DFT results

rev-vdW-DF2 run on ordered MnGa₀.₇₅Al₀.₂₅ [Pmmm, no. 47], fixed Ti₄Ga₃Al cell finished: density of states within about 0.2 eV of the Fermi level = 0.590 states/eV per atom, spin polarisation near the Fermi level = -38.39 %, largest spin moment on one atom = 2.761 μB
HSE06@PBE run on HfSiO₄ [P3̄m1, no. 164] finished: calculated band gap = 5.47 eV [measured: HfSiO4 (amorphous): band gap 6.0 eV]
PET-OMat-S (machine-learned potential) run on Li2Ag [P6/mmm] finished: shear modulus (Hill average) = 13.38 GPa, Young's modulus (Hill average) = 35.43 GPa, elastic constant C11 = 49.29 GPa, elastic constant C12 = 23.87 GPa, elastic constant C13 = 18.09 GPa, elastic constant C33 = 88.63 GPa
LDA run on Cs2Nb2I3Br3 [Amm2] finished: longest distance from Br to its first shell of neighbours = 2.741 Å
LDA run on ZrO₂ [C2/m, no. 12] finished: volume = 14.4 Å³/atom [measured: ZrO2 (P21/c): volume 11.70 Å³/atom (diffraction)]
SCAN run on Pt₃TeO₆ [R3, no. 146] (remark: doubtful: it includes the strain energy of another functional's geometry) finished: formation energy = -0.36 eV/atom
MACE-MPA-0 (machine-learned potential) run on theta-TaN (remark: without LO-TO splitting) finished: highest zone-center phonon = 447 cm-1
TPSS run on NiSb [F-43m] finished: density of states within about 0.2 eV of the Fermi level = 0.816 states/eV per atom, mean Fermi velocity = 6.982 10⁵ m/s, energy relative to the P63/mmc structure = 572.0 meV/atom
PBEsol run on TaWCo₆ [P6̄m2, no. 187], +2.4% uniaxial strain parallel to [112̄0] finished: density of states within about 0.2 eV of the Fermi level = 0.965 states/eV per atom, energy relative to the unstrained cell = 7.376 meV/atom, uniaxial stress, positive in tension = 8.467 GPa
HSE06 run on Hf₂ZrTiO₈ [P4̄2m, no. 111] finished: calculated smallest direct gap = 5.171 eV
PBE run on Hf₃Ta₂WN₆ [P6̄, no. 174], +2.4% uniaxial strain parallel to [11̄00] finished: density of states within about 0.4 eV of the Fermi level = 0.236 states/eV per atom, energy relative to the unstrained cell = 7.785 meV/atom, uniaxial stress, positive in tension = 8.812 GPa
HSE06@PBE run on Sr₂HgB₂O₆ [R3̄m, no. 166], (0001) plane strained biaxially by -2% finished: calculated band gap = 3.11 eV
r2SCAN run on ReMoS₂Te₂ [P3m1, no. 156], (0001) plane strained biaxially by +1% finished: density of states within about 0.2 eV of the Fermi level = 0.435 states/eV per atom
PET-MAD-S 1.6 (machine-learned potential) run on Co₃NiSi₈ [Pm3̄m, no. 221], +0.8% uniaxial strain parallel to [001] finished: volume = 12.6 Å³/atom
HSEsol run on rutile GeO2 [P42/mnm], +4.5% shear strain between [110] and [001] finished: calculated smallest direct gap = 3.029 eV [measured: unstrained GeO2 (rutile, P42/mnm): band gap 4.68 eV]
PBE+D3(BJ) run on GeCrTe3 [R-3] finished: lattice constant a = 6.820 Å, lattice constant c = 19.74 Å, density = 6.360 g/cm³, mean distance to the nearest neighbour = 2.590 Å, shortest distance from Te to its first shell of neighbours = 2.603 Å, longest distance from Te to its first shell of neighbours = 2.741 Å [measured: a = 6.827, c = 20.562 Å (trigonal, 293 K), density 6.091 g/cm³ (trigonal, 293 K, calculated from X-ray cell)]
PBE+D3(BJ) run on GaS [P63mc], +2.25% shear strain between [1-100] and [11-20] (remark: without LO-TO splitting) finished: highest zone-center phonon = 358 cm-1 [measured: unstrained GaS (layered hexagonal, P63/mmc): highest zone-centre phonon 359 cm⁻¹ (Raman spectroscopy)]
GLLB-SC run on In4TeSe2S, sheet finished: calculated smallest direct gap = 2.312 eV
HSE06 run on HfSF₂ [P4/mmm, no. 123] finished: calculated smallest direct gap = 2.623 eV
r2SCAN run on MgVFeO4 [Cmcm] finished: largest spin moment on one atom = 3.590 μB
PBE run on Ga2PAs [Cm] finished: formation energy = -0.39 eV/atom
PBE0@PBE run on Cd₂SnMgO₄ [Pmm2, no. 25], (001) plane strained biaxially by -0.8% finished: calculated smallest direct gap = 3.225 eV
r2SCAN run on Ti₂PtPdSi₂ [Pmn2₁, no. 31], (100) plane strained biaxially by +3% finished: longest distance from Si to its first shell of neighbours = 2.780 Å, strain normal to the (100) plane = -2.891 %
r2SCAN run on TiSiO₄ [Cmmm, no. 65] finished: formation energy = -3.08 eV/atom
PBE run on LaCeNiO₄ [I4mm, no. 107], (001) plane strained biaxially by +3% (remark: doubtful) finished: strain normal to the (001) plane = -2.846 %
LDA run on ordered Al₀.₈₇₅Ga₀.₁₂₅As [Pm, no. 6] finished: hole mass (harmonic mean over directions) = 0.212 m_e
SevenNet-l3i5+D3(BJ) (machine-learned potential) run on low cristobalite (SiO₂) finished: formation energy = -2.81 eV/atom [measured: formation enthalpy -909 kJ/mol (α-cristobalite, 298 K)]
LDA run on Y2Sc5GaN8 [P4/mmm] (remark: doubtful: it includes the strain energy of another functional's geometry) finished: formation energy = -1.99 eV/atom
rigid-ion Morse (force field) run on MgAl₂ZrO₆ [Pmma, no. 51], ordered, space group Pmma, 67% unlike pairs finished: highest zone-centre vibration of the computed cell = 924.9 cm⁻¹, energy relative to the Imm2 order = 8.168 meV/atom
BLYP+D3(BJ) run on Na₄H₃F [P4/mmm, no. 123], shear strain of +1.5% between the [110] and [001] directions finished: lowest optical phonon at the zone centre (negative if imaginary) = 113.8 cm⁻¹
PET-OMat-S (machine-learned potential) run on Zr₃GeO₈ [I4̄2m, no. 121], (001) plane strained biaxially by -1.6% finished: energy relative to the unstrained cell = 8.423 meV/atom, mean in-plane stress, positive in tension = -7.607 GPa
PBEsol+SOC run on BaBi₂Te₄, atomically thin sheet finished: electron affinity = 4.99 eV